Computed values

At the r2SCAN+rVV10 level, Sc6Co3As2P [C2] shows a mean atomic volume of 16.9 Å^3/atom.
At the PBEsol level, SrTaIr [P4/nmm] shows a mean atomic volume of 24.8 Å^3/atom.
At the r²SCAN level, tetragonal Ta7Mo [I4/mmm, tetragonal] shows a mean atomic volume of 17.7 Å^3/atom.
According to PBEsol+D3, tetragonal K3ZnH5 [I4/mcm, tetragonal] has a mean atomic volume of 16.2 Å^3/atom. Experimentally, it has a volume of 17.83 Å³/atom (diffraction).
According to PBEsol, PtAuPdCu3 [I4/mmm] has a mean atomic volume of 13.5 Å^3/atom.
According to PBEsol, La2PdGa [P4/mmm] has a mean atomic volume of 24.7 Å^3/atom.
At the PBEsol level, Cu6Zn [R-3] shows a mean atomic volume of 11.6 Å^3/atom.
According to HSE06, orthorhombic Fr4ZrTe4 [Fmm2, orthorhombic] has a mean atomic volume of 54.5 Å^3/atom.